Simulation summary

cubic PdMg3(111) surface [Pm-3m], 12.0 Å thin film by LDA (remark: doubtful) => DOS within ~0.2 eV of E_F 0.438 states/eV per atom
trigonal InGaAlAs3(11-20) surface [P3m1], 6.2 Å thin film by HSE06@PBE => calculated bandgap energy 0.90 eV
trigonal ordered GaTe0.5Se0.5 [P3m1], free-standing 2D crystal, 3L by HSEsol => calculated minimum direct energy gap 1.277 eV; vs observed: GaTe0.5Se0.5 (alloy, monoclinic, C2/m): band gap 1.8 eV (nanostructure, photoluminescence)
orthorhombic TiMo2ReS8 [Pmm2], neutral Ti antisite on the Mo site (site 1 of 2), supercell size: 24 atoms, reference: pure elements by MACE-MPA-0 (machine-learned potential) (remark: doubtful: it includes the strain energy of another functional's geometry) => defect formation energy -1.16 eV
SnSiC2 [P3m1], (11-20) surface, 8.4 Å film by PBE => γ_surf 1.59 J m⁻²
GeS, free-standing 2D crystal by r2SCAN+rVV10 => electron affinity (EA) 3.32 eV
monoclinic ZrBr4 [P2/c] by HSE06@PBE => calculated bandgap energy 4.13 eV
monoclinic Ge2Sb2Te5(010) surface [Cm], 9.0 Å thin film by PBEsol => average nearest-neighbour interatomic distance 2.790 Å, geometric slab thickness excluding atomic radii 6.553 Å, minimum distance between any two atoms 2.692 Å